Simulation summary

[DFT-LDA] Mn2IrCo (space group C2/m) (remark: not the ground state): net moment = 0.0 μB per atom
[PBE+U] Eu5Sn2P6 (space group #55): net moment = 2.7 μB per atom
[GGA-PBEsol] FeLa2BiO6 (space group #148), -1.6% uniaxial strain along [1-100]: net moment = 0.5 μB per atom
[TPSS] VW2MoS8 (space group P3m1): net moment = 0.1 μB per atom
[r2SCAN meta-GGA] NiPbO3 (space group R3c): net moment = 0.0 μB per atom
[GGA-PBE] Fe2Pt3Ni3 (space group #99), +1% uniaxial strain along [001]: net moment = 1.1 μB per atom
[GGA-PBE] V7Fe2Au2Ga (space group Pmmm): net moment = 0.1 μB per atom
[r2SCAN+rVV10] SnVS4, nanosheet: net moment = 0.2 μB per atom
[GGA-PBEsol] Co2Ag2AlAs (space group #156) (remark: doubtful): net moment = 0.0 μB per atom
[PBE+U] Sr2EuIn7 (space group #63): net moment = 0.0 μB per atom
[DFT-LDA] CrVO3 (space group #161), +4.5% shear strain between [1-100] and [11-20]: net moment = 0.2 μB per atom
[GGA-PBEsol] BiFeO3 (BFO) (space group #161) (remark: not the ground state): net moment = 0.6 μB per atom [experiment: BiFeO3 (perovskite): saturation moment per atom 0.01 μB (in a saturating field, 5 K, weak ferromagnetism of canted antiferromagnet, epitaxial film, SQUID magnetometry)]
[r2SCAN meta-GGA] SrMn2P2O10 (space group #70): net moment = 0.4 μB per atom
[LAK] CaRuO2Se (space group #123), at 15 GPa (remark: doubtful): net moment = 0.2 μB per atom
[WC] CrOCl, sheet: net moment = 1.0 μB per atom
[vdW-DF-C09] BaMnAsCl (space group #8), +3.6% biaxial strain in the (001) plane, other dimensions held: net moment = 0.0 μB per atom
[PBE+U] YMn2O4 (space group I41/a) (remark: not the ground state): net moment = 1.0 μB per atom
[DFT-LDA] CaCu5-type LaCo5 (space group #191), +2% biaxial strain in the (0001) plane: net moment = 1.1 μB per atom [experiment: unstrained LaCo5 (CaCu5 type, P6/mmm): saturation moment per atom 1.18 μB (4.2 K)]
[PBE+U] Eu2Co14Al3 (space group #166): net moment = 0.2 μB per atom
[GGA-PBE] CoFe3 (space group P4/mmm), +1.5% biaxial strain in the (001) plane: net moment = 2.3 μB per atom [experiment: unstrained Fe0.75Co0.25 (alloy, Im-3m): saturation moment per atom 2.45 μB (magnetization)]
[GGA-PBEsol] MnS (space group Cmc21), +1.5% uniaxial strain along [100]: net moment = 0.0 μB per atom
[GGA-PBE] Heusler Co2MnGa (space group Fm-3m): net moment = 1.0 μB per atom [experiment: saturation moment per atom 1.012 μB (L21 full Heusler (Cu2MnAl type), magnetometry)]
[PBE+U] LiPbFe2F9 (space group #15): net moment = 0.0 μB per atom
[LAK] Fe2Mn (space group #139), -4.5% uniaxial strain along [110], other dimensions held (remark: doubtful: it relaxed to a cell whose proportions differ from the given one's by over 8%): net moment = 3.1 μB per atom
[r2SCAN meta-GGA] Fe2OS (space group #187), at 10 GPa: net moment = 1.3 μB per atom
[PW91] Zr3Mo2CrN6 (space group P3m1) (remark: not the ground state): net moment = 0.2 μB per atom
[GGA-PBEsol] RhCo4Ag (space group #174): net moment = 1.3 μB per atom
[GGA-PBEsol] ZnNi2O4 (space group #74), -2.25% uniaxial strain along [100], other dimensions held: net moment = 0.1 μB per atom
[r2SCAN meta-GGA] Ni3Cu3InSn (space group #25), on the lattice of Ni3Au3InSn: net moment = 0.1 μB per atom
[GGA-PBE] TiNiP (space group #62): net moment = 0.0 μB per atom
[r2SCAN+rVV10] GdScO3 (space group P3m1): net moment = 1.4 μB per atom
[r2SCAN meta-GGA] RbCo2F6 (space group #74): net moment = 0.1 μB per atom